r²SCAN run on wurtzite ZnSe (P63mc), (11-20) surface, 6.1 Å film finished: surface energy = 0.41 J/m2; vs measured: ZnSe (F-43m): surface energy = 0.6 J/m² ((110) face, fracture energy, fracture experiments)
PET-OMAD-S (machine-learned potential) run on ordered W0.5Mo0.5O3 (P4/nmm), substitutional vanadium impurity at the molybdenum site, 1 out of 4 finished: substitution energy = 0.65 eV
GGA-PBEsol run on ordered ZnSe0.75S0.25 (Cm) finished: volume = 21.6 Å³/atom
HSE06@PBE run on ordered GaTe0.5Se0.5 (R3m), two-dimensional structure, number of layers: 2 finished: theoretical band gap = 1.58 eV; vs measured: GaTe0.5Se0.5 (alloy, monoclinic, C2/m): band gap = 1.8 eV (nanostructure, photoluminescence)
GGA-PBEsol run on CuPd3(100) slab (I4/mmm), 3.8 Å thick layer finished: surface energy = 1.92 J/m2
DFT-LDA run on WMoS2Se2 (P-6m2), F substituting for S, 1 in 8 finished: net spin moment of the cell = 0.996 μB, largest spin moment on one atom = 0.265 μB
DFT-LDA run on AgCl2Li(11-20) slab (R3m), 4.0 Å thick layer (remark: doubtful: it includes the strain energy of another functional's geometry) finished: surface energy = 0.21 J/m2
r²SCAN run on InGa2Al2Sb5 (R3m), (11-20) surface, 8.9 Å film (remark: doubtful: it includes the strain energy of another functional's geometry) finished: surface energy = 0.53 J/m2
GGA-PBEsol run on zinc-blende CdS (F-43m), neutral H interstitial, 32-atom cell, S-rich finished: defect formation energy = 1.68 eV
PW91 run on CdLi2Pd (Fm-3m), neutral V(Pd) defect, 32-atom supercell, referenced to the pure elements (remark: doubtful: it includes the strain energy of another functional's geometry) finished: defect formation energy = 1.25 eV
MACE-MPA-0+D3(BJ) (machine-learned potential) run on Al4MgO8Zn (F-43m) finished: bulk modulus = 204 GPa
PET-OMat-S (machine-learned potential) run on Ge5Si7 (Cm), neutral V(Si) defect (site 5 of 7), Si-rich environment, 36 atoms per supercell finished: defect formation energy = 3.01 eV
GGA-PBE run on α-cristobalite SiO2 (P41212), (001) surface, 6.8 Å film finished: electron affinity = 4.11 eV; vs measured: SiO2 (amorphous): electron affinity = 0.9 eV (300 K, approximate)
GGA-PBE run on Hf2TiCN2 (Imm2), neutral Ti-on-Hf antisite (site 2 of 2), 30-atom cell finished: mean outward shift of the defect site's first shell of neighbours = -0.028 Å, largest shift of a host atom = 0.062 Å
WC run on RuTeTi(110) slab (F-43m), 6.4 Å thick layer finished: electron affinity = 3.93 eV
GGA-PBE run on Au4Al7Ga (P-43m) finished: bulk modulus = 102 GPa
HSE06@PBE run on lead(II) oxide (PbO) (Pmn2_1), two-dimensional structure, 1 ML finished: electron affinity = 2.27 eV
PET-OMat-S (machine-learned potential) run on β-LiPb(110) slab, 12.4 Å thick layer finished: surface energy = 0.44 J/m2
GGA-PBE run on FeNiPt(100) slab (Imm2), 6.7 Å thick layer finished: net moment = 1.36 μB/atom
PET-OMat-S (machine-learned potential) run on zinc-blende indium antimonide (F-43m) finished: volume = 36.5 Å³/atom; vs measured: volume = 33.85 Å³/atom (diffraction)
HSE06@PBE run on 2H-SnS2 (P-3m1), sheet, 3 layers finished: theoretical band gap = 2.26 eV; vs measured: SnS2 (P-3m1): band gap = 2.27 eV (monolayer)
GGA-PBEsol run on L10 PdZn (P4/mmm) finished: lattice constant a = 2.865 Å, lattice constant c = 3.339 Å; vs measured: a = 2.899, c = 3.346 Å (diffraction)
GGA-PBEsol run on AlBN2 (P3m1) finished: mean electronic relative permittivity = 4.936, long-wavelength refractive index (mean over directions) = 2.222, birefringence (extraordinary less ordinary index) = 0.003
GGA-PBE run on ordered ZnS0.5Se0.5(11-20) slab (P3m1), 3.9 Å thick layer finished: surface energy = 0.23 J/m2